Calculated properties

1. ZrSi2 in P6422, no. 181: MS-PBEl volume 16.6 Å³/atom; vs expt.: ZrSi2 (Cmcm): volume 16.71 Å³/atom (diffraction)
2. ZnPbSn2Te4 in P2/m: DFT-HSE06 volume 30.6 Å³/atom